Simulation summary

orthorhombic VPb<sub>2</sub>AlO<sub>6</sub> (Amm2)
functional: LAK
theoretical lowest direct band-gap energy E<sub>dir</sub>: 1.398 eV

trigonal GaInCu<sub>2</sub>O<sub>4</sub> (P-3m1), +2.4% biaxial strain parallel to (0001), zero out-of-plane strain
functional: HSE06
theoretical lowest direct band-gap energy E<sub>dir</sub>: 2.537 eV

monoclinic LuCsC<sub>2</sub>O<sub>6</sub> (C2/c), pressurized to 20 GPa
functional: HSE06@PBE
theoretical lowest direct band-gap energy E<sub>dir</sub>: 6.763 eV

trigonal SnSi<sub>2</sub>C<sub>3</sub> (P3m1)
functional: GW (G0W0 from PBE)
theoretical lowest direct band-gap energy E<sub>dir</sub>: 3.265 eV

cubic WO<sub>3</sub> (Pm-3m), (001) biaxial strain, ε = -0.5%
functional: PBE0@PBE
theoretical lowest direct band-gap energy E<sub>dir</sub>: 3.818 eV
experiment: unstrained WO3 (P21/c): smallest direct gap = 3.5 eV (direct optical gap, photoelectrochemical)

monoclinic Na<sub>5</sub>In<sub>3</sub>O<sub>4</sub> (Pm)
functional: PBEsol
theoretical lowest direct band-gap energy E<sub>dir</sub>: 1.054 eV

BiSbSeTe<sub>2</sub>, 2D sheet, biaxial in-plane strain ε = +1%
functional: PBE
theoretical lowest direct band-gap energy E<sub>dir</sub>: 1.033 eV

Hf2GeSiO8 (I-4)
functional: HSE06@PBE
theoretical lowest direct band-gap energy E<sub>dir</sub>: 6.541 eV

In3Cu5O4 (C2)
functional: HSE06+D3(BJ)
remark: doubtful: the step to a band edge, which was taken from another method's bands, may not hold here
theoretical lowest direct band-gap energy E<sub>dir</sub>: 0.711 eV

BiSbI<sub>6</sub>, 2D sheet, biaxial in-plane strain ε = +0.8%
functional: PBEsol
theoretical lowest direct band-gap energy E<sub>dir</sub>: 2.454 eV

trigonal MoWSTe<sub>3</sub> (P3m1), +1.2% shear, axes [11-20] and [0001]
functional: PBE0
theoretical lowest direct band-gap energy E<sub>dir</sub>: 1.775 eV

rhombohedral CrLuO₃ (R3̄, No. 148), constrained to the LaCrO₃ lattice
functional: HSE06
theoretical lowest direct band-gap energy E<sub>dir</sub>: 3.664 eV
largest on-site spin moment: 2.885 μB
experiment: unstrained CrLuO3 (orthorhombic perovskite (GdFeO3 type), Pnma): ordered moment = 2.76 μB (for Cr, 1.5 K, neutron powder diffraction)